crystal  space group  case  theory  atomic volume [Å³/atom]  experiment
MnAl2S2Se2  P1  -  DFT-PBEsol  22.5  -
TiGaAl  P4/nmm  -  DFT-r2SCAN  16.0  -
rocksalt cadmium selenide  -  -  MS-B86bl  23.3  CdSe (P63mc): volume 28.05 Å³/atom (diffraction)
NbMoCu  P4/nmm  -  DFT-PBEsol  14.9  -
CuAlCOCl4  P-1  -  rVV10  22.9  volume 24.41 Å³/atom (298 K, diffraction)
NaBeAs  P63/mmc  -  PET-MAD-S 1.6+D3(BJ) (machine-learned potential)  18.1  volume 18.85 Å³/atom (diffraction)
calcium titanate  R-3  -  DFT-r2SCAN  12.2  CaTiO3 (Pnma): volume 11.17 Å³/atom (diffraction)
Ag2CdSnS4  Pm  +3% uniaxial strain along [100]  DFT-PBEsol  24.1  -
gamma titanium aluminide  -  -  r²SCAN+D3(BJ)-ATM  15.9  -
beryllium telluride  F-43m  -  CAM-B3LYP  22.4  -
In4C3  R-3m  -  BLYP  18.6  -
CuAu-ordered CuAlSe2  P-4m2  -  sX-LDA  21.2  CuAlSe2 (I-42d): volume 21.54 Å³/atom (diffraction)